When Cs1 Li1 N2 Sn1 [P-4m2] is calculated with DFT (PBEsol), the volume is 19 Å³/atom.
When C1 Ge1 Si4 Sn2 [Cm] (-0.75% biaxial strain in the (001) plane) is calculated with MACE-MPA-0 (machine-learned potential), the volume is 21 Å³/atom.
We ran DFT (PBEsol) on Ga6AlP2As5 [R3m] (+1% uniaxial strain along [0001]) and found that its volume is 22 Å³/atom.
When Co2 Fe3 Ni7 [P-4m2] (-2.4% biaxial strain in the (001) plane) is calculated with DFT (PBEsol), the volume is 10 Å³/atom.
We ran optB88-vdW on Pt1 Se4 Ta1 [P2/m] and found that its volume is 24 Å³/atom.
When Nd2FeCo17Si8 [Fmmm] is calculated with DFT (PBE), the volume is 12 Å³/atom.
We ran DFT (PBE) on antiperovskite Sr<sub>3</sub>SnO [Pm-3m] and found that its volume is 28 Å³/atom.
We ran DFT (PBEsol) on Se (elemental selenium) [Pm-3m] and found that its volume is 22 Å³/atom. Measurements on Se (P21/c) find a volume of 29.81 Å³/atom (299 K, diffraction).
When As2 B3 In2 N3 [R3m] (at 4.5 GPa) is calculated with rVV10, the volume is 13 Å³/atom.
When Hf1 N4 Nb2 Ti1 [Pmm2] (+1.5% biaxial strain in the (001) plane) is calculated with PET-MAD-S 1.6 (machine-learned potential), the volume is 11 Å³/atom.
We ran DFT (PBE) on A15 Cr<sub>3</sub>Ge (-2% uniaxial strain along [110]) and found that its volume is 12 Å³/atom.
When GeH<sub>4</sub> (monogermane) [Cmcm] is calculated with DFT (PBEsol), the volume is 8 Å³/atom.